linear response in PBEsol gives ThSi2-type BaGe₂ an electron-phonon coupling parameter λ_el-ph of 0.83.
linear response in PBEsol predicts that hexagonal strontium palladium phosphide SrPdP (space group P6̄m2, No. 187) has an electron-phonon coupling parameter λ_el-ph of 0.44.
linear response in PBEsol gives BaAl2Ge2 (space group I4/mmm) an electron-phonon coupling parameter λ_el-ph of 0.32.
linear response in PBEsol gives trigonal strontium aluminum silicide Sr₃Al₂Si₄ (space group P3̄m1, No. 164) an electron-phonon coupling parameter λ_el-ph of 0.63.
linear response in PBEsol predicts that YScCo4Si2B2 (space group P4/mmm) has an electron-phonon coupling parameter λ_el-ph of 0.27.
linear response in PBEsol gives LuScS2 (space group R-3m) an electron-phonon coupling parameter λ_el-ph of 0.74.
linear response in PBEsol gives ZrCu2Zn (space group Fm-3m) an electron-phonon coupling parameter λ_el-ph of 0.34.
linear response in PBEsol predicts that cubic ordered LiHg₀.₅Cd₀.₅ (space group F4̄3m, No. 216) has an electron-phonon coupling parameter λ_el-ph of 0.54.
linear response in PBEsol gives hexagonal Ti-Be compound TiBe₅ (space group P6/mmm, No. 191) an electron-phonon coupling parameter λ_el-ph of 0.34.
linear response in PBEsol gives hexagonal lithium yttrium palladium arsenide LiYPd₂As₂ (space group P6₃/mmc, No. 194) an electron-phonon coupling parameter λ_el-ph of 0.62.
linear response in PBEsol predicts that cubic Li-Pd-Ga compound LiPdGa₂ (space group Fm3̄m, No. 225) has an electron-phonon coupling parameter λ_el-ph of 0.43.
linear response in PBEsol gives C15 HfW₂ an electron-phonon coupling parameter λ_el-ph of 0.21.
linear response in PBEsol gives hexagonal Ra-Pd-Hg compound RaPdHg (space group P6₃/mmc, No. 194) an electron-phonon coupling parameter λ_el-ph of 0.28.
linear response in PBEsol gives hexagonal Re-Tc compound ReTc₃ (space group P6₃/mmc, No. 194) an electron-phonon coupling parameter λ_el-ph of 0.86.
linear response in PBEsol predicts that tetragonal thorium beryllium silicide ThBe₂Si₂ (space group I4/mmm, No. 139) has an electron-phonon coupling parameter λ_el-ph of 0.57.
Experiment gives LuGa3 (Pm-3m) an electron–phonon coupling constant of 0.55 (cubic AuCu3-type, single crystal, by McMillan's formula, specific heat with McMillan inversion). linear response in PBEsol gives LuGa3 (space group Pm-3m) an electron-phonon coupling parameter λ_el-ph of 0.54.